DFT results

DFT-r2SCAN gives hexagonal Pt$_2$YB (P6$_2$22, No. 180) an atomic volume of 16 Å3/atom.
r²SCAN+rVV10 predicts that tetragonal In$_{11}$Se$_{16}$ (P-4m2, No. 115) has an atomic volume of 27 Å3/atom.
r²SCAN+rVV10 predicts that monoclinic Cs$_2$CmCl$_8$ (C2/m, No. 12) has an atomic volume of 34 Å3/atom.
DFT-r2SCAN predicts that orthorhombic Ca$_5$Sr$_7$Ba (Imm2, No. 44) has an atomic volume of 55 Å3/atom.
DFT-r2SCAN gives cubic Sn$_4$Ir$_4$Ca$_3$ (I-43m, No. 217) an atomic volume of 23 Å3/atom.
DFT-r2SCAN predicts that GdScO3 (R-3) has an atomic volume of 13 Å3/atom. As measured, GdScO3 (Pnma) has a volume of 12.47 Å³/atom (diffraction).
DFT-r2SCAN gives hexagonal GaTi$_4$C$_2$Sb (P-6m2, No. 187) an atomic volume of 14 Å3/atom.
r²SCAN+rVV10 gives tetragonal Y$_2$BaO$_2$ (I4/mmm, No. 139) an atomic volume of 29 Å3/atom.
DFT-r2SCAN predicts that rhombohedral Pt$_9$SrBa$_2$ (R-3m, No. 166) has an atomic volume of 20 Å3/atom.
DFT-r2SCAN gives cubic ZnCuPtRh (F-43m, No. 216) an atomic volume of 13 Å3/atom.
DFT-r2SCAN predicts that monoclinic CuRuLa$_4$ (C2/c, No. 15) has an atomic volume of 31 Å3/atom.
DFT-r2SCAN predicts that rhombohedral AuAg$_2$Mg$_4$Ba (R-3m, No. 166) has an atomic volume of 25 Å3/atom.
r²SCAN+rVV10 gives triclinic C$_{32}$H$_{36}$Al$_2$Cl$_2$CrN$_2$S$_2$ (P-1, No. 2) an atomic volume of 10 Å3/atom.
DFT-r2SCAN gives Ti5Pt3 (P63/mcm) an atomic volume of 16 Å3/atom.
r²SCAN+rVV10 gives PbSbSe2F (#129) an atomic volume of 24 Å3/atom.
DFT-r2SCAN gives La2Ga3Al2 (Cmcm) an atomic volume of 23 Å3/atom.
DFT-r2SCAN gives Ba6Pd2S (P21/c) an atomic volume of 44 Å3/atom.
DFT-r2SCAN gives La2Sn3 (P4/mbm) an atomic volume of 31 Å3/atom.
r²SCAN+U gives trigonal IrSnFeO$_6$ (P-31c, No. 163) an atomic volume of 11 Å3/atom.
DFT-r2SCAN gives orthorhombic GaZn$_2$CaGe (Imm2, No. 44) an atomic volume of 19 Å3/atom.
DFT-r2SCAN predicts that orthorhombic CuSrAs$_2$ (Cmcm, No. 63) has an atomic volume of 21 Å3/atom.
DFT-r2SCAN predicts that orthorhombic AlZr$_2$Hf$_3$ (Cmmm, No. 65) has an atomic volume of 21 Å3/atom.
DFT-r2SCAN predicts that orthorhombic Au$_5$Pd$_2$V (Pbam, No. 55) has an atomic volume of 17 Å3/atom.
r²SCAN+rVV10 predicts that orthorhombic ZnYFrTe$_3$ (Cmcm, No. 63) has an atomic volume of 36 Å3/atom.
DFT-r2SCAN gives tetragonal Ga$_3$Pd$_4$MgSr$_2$ (P-4m2, No. 115) an atomic volume of 20 Å3/atom.
r²SCAN+rVV10 predicts that monoclinic TmErRb$_2$Se$_4$ (P2/m, No. 10) has an atomic volume of 29 Å3/atom.
r²SCAN+rVV10 gives monoclinic InLiKBr$_3$ (P2$_1$/m, No. 11) an atomic volume of 33 Å3/atom.
DFT-r2SCAN gives orthorhombic AlCoFe$_6$ (Cmmm, No. 65) an atomic volume of 12 Å3/atom.
DFT-r2SCAN predicts that tetragonal In$_2$ZnHf (P4/mmm, No. 123) has an atomic volume of 20 Å3/atom.
DFT-r2SCAN gives monoclinic CoSc$_2$Sb (P2$_1$/m, No. 11) an atomic volume of 20 Å3/atom.
DFT-r2SCAN predicts that orthorhombic PtRhFe (Cmcm, No. 63) has an atomic volume of 14 Å3/atom.
r²SCAN+rVV10 predicts that La8Sb4AsTe3 (R-3m) has an atomic volume of 34 Å3/atom.